Computed values

1. Li18Cd11Sn9SbHS39 (P1): r²SCAN V/N 23.1 Å3/atom
2. Li2NiTeO6 (Pnn2): r2SCAN+rVV10 V/N 9.5 Å3/atom
3. PdBi2 (Pa-3): r²SCAN V/N 25.9 Å3/atom; vs experimental value: PdBi2 (I4/mmm): volume 24.46 Å³/atom (diffraction)
4. Al2HfO5 (Cmcm): r2SCAN0 V/N 10.9 Å3/atom
5. Ca2Pd (P-62m): r²SCAN V/N 26.9 Å3/atom
6. ZnHf6N3 (P21/m): r²SCAN V/N 15.2 Å3/atom
7. KVO2(OH)2 (Fdd2): r²SCAN V/N 13.4 Å3/atom
8. Cs11La13N2Se6S17 (Pm): r²SCAN V/N 32.3 Å3/atom
9. Bi3GeVMoO12 (P1): r²SCAN V/N 13.4 Å3/atom
10. Li3SnF6 (R-3): r2SCAN+rVV10 V/N 12.3 Å3/atom
11. LiHg2InS4 (Pmn21): r2SCAN+rVV10 V/N 24.0 Å3/atom
12. LiFeVO4 (Imma): r2SCAN+U V/N 10.3 Å3/atom
13. Hf2W3N6 (P63/mcm): r²SCAN V/N 11.1 Å3/atom
14. Na3Li12ScV15O45(BO3) (P1): GGA-PBEsol V/N 12.0 Å3/atom
15. langbeinite-type Rb2Ni2(SO4)3: r2SCAN+U V/N 12.9 Å3/atom
16. MgWO4·H2O (P-1): r²SCAN V/N 11.1 Å3/atom
17. CsTlSrPbF6 (Cmcm): PBE0 V/N 23.2 Å3/atom
18. chalcopyrite CuGaTe2: HSEsol V/N 26.7 Å3/atom
19. Be15Tl2Ge15P32 (P-4): r2SCANh V/N 17.9 Å3/atom
20. Mn2FeRh3 (P-3m1): r²SCAN V/N 13.8 Å3/atom
21. BaSrZrWO4N2 (Cc): r2SCAN+rVV10 V/N 14.4 Å3/atom
22. CsCu4As2 (R-3m): r²SCAN V/N 19.5 Å3/atom
23. Ti3N2S (P63/mmc): r²SCAN V/N 11.1 Å3/atom
24. Sc5ZrN4 (C2/m): r²SCAN V/N 14.1 Å3/atom
25. Hf4Pb2C3 (R-3m): r²SCAN V/N 17.1 Å3/atom
26. Li2ZrO3 (Fddd): r²SCAN V/N 10.4 Å3/atom
27. MgSc2ZrO6 (Ibca): r²SCAN V/N 11.9 Å3/atom
28. Sc3Ag2Zn2 (I4/mmm): r²SCAN V/N 18.5 Å3/atom
29. ScFeSi2 (Pbam): r²SCAN V/N 14.2 Å3/atom
30. NbC (P-6m2): r²SCAN V/N 11.7 Å3/atom; vs experimental value: NbC (Fm-3m): volume 11.16 Å³/atom (diffraction)
31. Pa2Sc6C7 (Fm-3m): r²SCAN V/N 15.1 Å3/atom
32. MgCrPt2 (P4/mmm): r²SCAN V/N 15.2 Å3/atom